## BiSbO4 (space group Cmmm)
GW (G0W0 from PBE) results
calculated smallest direct gap: 2.731 eV

## CrFeBa2F9 (space group P2_1)
r2SCAN results
largest spin moment on one atom: 3.680 μB

## ordered In0.5Al0.5YN2 (space group P3m1), +1% (0001) biaxial strain, out-of-plane dimension fixed
PBEsol results
energy relative to the unstrained cell: 2.576 meV/atom
mean in-plane stress, positive in tension: 2.805 GPa

## AlScYN3 (space group P3m1), ε_[1-100] = -2.4%, uniaxial
HSE06 results
calculated band gap: 1.2 eV

## GaBPSb (space group P3m1)
GW (G0W0 from PBE) results
calculated smallest direct gap: 1.548 eV

## ordered Hf0.25Zr0.75N (space group P-6m2), biaxial ε∥ = -2.25%, (0001) plane
PET-OMat-S (machine-learned potential) results
volume: 12 Å³/atom

## ZrHfO4 (space group P-4m2)
PBE results
energy of formation: -3.5 eV/atom

## Sn2GeSi (space group Pmm2), +2% biaxial strain in the (001) plane
LDA results
volume: 27 Å³/atom

## AuCoZr4 (space group I422)
rev-vdW-DF2 results
remark: doubtful: it includes the strain energy of another functional's geometry
energy of formation: -0.3 eV/atom

## SbNbC2, sheet, +2.4% uniaxial strain in its plane, at right angles to a shortest lattice vector
PBE results
remark: doubtful
ionization energy: 5.8 eV

## PbCaS2 (space group R-3m)
PBEsol results
lattice constant a: 4.069 Å
lattice constant c: 20.22 Å
density: 5.348 g/cm³
mean distance to the nearest neighbour: 2.861 Å

## nitratine (NaNO3), at 6 GPa
PET-OMat-S (machine-learned potential) results
lowest optical phonon at the zone centre (negative if imaginary): 48.99 cm⁻¹

## ordered Hf0.625Zr0.375N (space group Cm), ε_[010] = -2%, uniaxial
PBEsol results
longest distance from Zr to its first shell of neighbours: 2.309 Å
mean transverse strain: 0.583 %

## K6Si2O7 (space group P21/c)
MACE-MPA-0 (machine-learned potential) results
volume: 18 Å³/atom
experiment: volume 17.05 Å³/atom (diffraction)

## Pb2Cd4Se3Te3 (space group P3m1)
HSE06@PBE results
calculated band gap: 1.1 eV

## Mn5Co3N2 (space group Pmm2), +1.2% shear strain between [010] and [100]
AM05 results
remark: doubtful
density of states within about 0.2 eV of the Fermi level: 0.768 states/eV per atom
spin polarisation near the Fermi level: 29.27 %
largest spin moment on one atom: 3.260 μB